Calculated properties

When ZnGeAs2 (I-42d) is measured, the transverse speed of sound is 2.73 km/s and the Debye temperature is 263 K (from elastic constants). When chalcopyrite ZnGeAs2 is calculated with PBE, the longitudinal speed of sound is 4.63 km/s, the transverse speed of sound is 2.70 km/s and the Debye temperature is 309 K.
We ran HSE06+D3 on Cs2ZnGe3S8 in P21/c (remark: it relaxed far from the starting structure) and found that its lattice constant a is 7.214 Å, its lattice constant b is 16.827 Å, its lattice constant c is 14.869 Å and its cell angle β is 125.56 degrees.
Experimentally, MnNaF3 (Pnma) has a = 5.747, b = 8.004, c = 5.548 Å (diffraction, on the paper's own axes). When MnNaF3 in Pnma, #62 is calculated with revTPSS, the lattice constant a is 5.785 Å, the lattice constant b is 8.020 Å and the lattice constant c is 5.555 Å.
Measurements on GaSb (F-43m) find a formation enthalpy of -41.8 kJ/mol (298 K). When cubic GaSb is calculated with r2SCAN+rVV10, corrected for spin-orbit coupling, the energy of formation is -0.20 eV/atom.
We ran HSE06, corrected for spin-orbit coupling on NiDySb in F-43m, #216 (remark: 4f levels left out) and found that its theoretical least direct gap is 1.46 eV.
We ran mBJ on inverse spinel Fe2NiO4 in Imma, #74 (after r2SCAN+U structural relaxation) and found that its theoretical band gap is 1.83 eV.
As measured, MgCu2SiS4 (Pmn21) has a volume of 18.83 Å³/atom (293 K, diffraction). When wurtzite-stannite MgCu2SiS4 is calculated with HSE06+D3, the volume is 18.2 Å³/atom.
When KBr (Fm-3m) is measured, the static permittivity is 4.8762 (3-terminal capacitance). We ran r2SCAN0 on rock-salt KBr and found that its static permittivity is 4.7.